anatase HfO2 (space group I41/amd), (110) surface, 5.6 Å film | HSE06@PBE | calculated electronic band gap: 5.5 eV; vs observed: bulk HfO2 (P21/c): band gap = 5.9 eV
In$_6$As$_5$P (space group P31m) | DFT-r2SCAN | average volume per atom: 28 Å^3/atom
TiV$_5$ (space group C2/m), Zr$_\text{Ti}$, substituted fraction x = 1/4 | DFT-r2SCAN | energy of substitution: 0.6 eV
Zr6BI12 (space group R-3), Hf substituting for Zr, 1 in 12 | DFT-r2SCAN (remark: doubtful: the average over energy may be far from the value at the Fermi level itself, and can even change the other way) | DOS within ~0.4 eV of E$_F$: 0.169 states/eV per atom
B$_4$As$_3$P (space group P6$_3$mc) | DFT-HSE06 | calculated electronic band gap: 1.7 eV
Pd2TlSe3 (space group P-3m1), Co substituting for Pd (6-fold site), 1 in 12 | DFT-PBEsol (remark: doubtful: it relaxed to a cell whose proportions differ from the given one's by over 8%) | energy of substitution: 0.0 eV
NbW$_2$Mo$_8$ (space group C2/m), (100) surface plane, 11.2 Å thin film | r2SCAN+SOC | DOS within ~0.2 eV of E$_F$: 0.720 states/eV per atom
Ag$_7$Cu$_2$ (space group P$\bar{1}$) | DFT (LDA) (remark: doubtful: it includes the strain energy of another functional's geometry) | ΔE$_f$: 0.1 eV/atom
ScRhCu$_2$ (space group P4/mmm), neutral v$_\text{Rh}$, 32 atoms per supercell, pure elements as reference | r2SCAN+SOC (remark: doubtful: it includes the strain energy of another functional's geometry) | formation energy: 2.5 eV
YAuSi (space group P63mc), (11-20) surface, 6.4 Å film | DFT-PBEsol | surface energy γ: 1.6 J m⁻²
ScZr$_4$Ru$_5$ (space group P4/mmm), (110) surface plane, 4.6 Å thin film | DFT-PBEsol | calculated electronic band gap: 0.0 eV
V$_3$FeGaSe$_8$ (space group R3m) | r2SCAN+rVV10 | DOS within ~0.4 eV of E$_F$: 0.316 states/eV per atom | spin polarization P close to the Fermi level: 7.92 % | maximum local spin moment: 2.237 Bohr magnetons
TiS (space group P6$_3$/mmc), (11$\bar{2}$0) surface plane, 11.2 Å thin film | mBEEF (remark: doubtful: it includes the strain energy of another functional's geometry) | surface energy γ: 1.0 J m⁻²
Cs2NaYbCl6 (space group Fm-3m), Br substituting for Cl, 1 in 24 | DFT-PBEsol | cell parameter a: 10.61 Å | ⟨d$_{NN}$⟩ (dopant site, 2-fold coordination): 2.744 Å | relative change in mean atomic volume: 0.768 %
Bi$_2$Ti$_4$O$_{11}$ (space group C2/m), vanadium replacing Ti (site 2 of 2), substituted fraction x = 1/8 | DD-PBE0 (remark: doubtful) | calculated largest spacing between adjacent energy levels near the Fermi level: 2.282 eV; vs observed: undoped Bi2Ti4O11 (monoclinic, C2/c): optical gap = 3.24 eV (powder, UV-Vis diffuse reflectance)
beta-Mn-type Mo$_3$Al$_2$C, (001) surface plane, 3.4 Å thin film | DFT-r2SCAN | work function Φ: 4.2 eV